1. KBa2O6I [R-3, No. 148]: WC hole mass (harmonic mean over directions) 2.405 m_e
2. monoclinic CdSiO3, under uniaxial strain of -2% in the [010] direction: r²SCAN (remark: doubtful) hole mass (harmonic mean over directions) 5.510 m_e
3. WS2 (tungsten sulfide) [P-6m2, No. 187], biaxially strained by -0.75% in the (0001) plane: r2SCAN+D3(BJ) hole mass (harmonic mean over directions) 0.739 m_e, energy relative to the unstrained cell 2.087 meV/atom, mean in-plane stress, positive in tension -2.344 GPa [experimental value: WS2 (single layer, P63/mmc): hole mass = 0.4 m_e (monolayer, film, 110 K, ARPES)]
4. ordered Hf0.75Ti0.25O2 [Cmmm, No. 65], using the Hf3ZrO8 cell parameters: HSE06 (remark: doubtful) hole mass (harmonic mean over directions) 0.682 m_e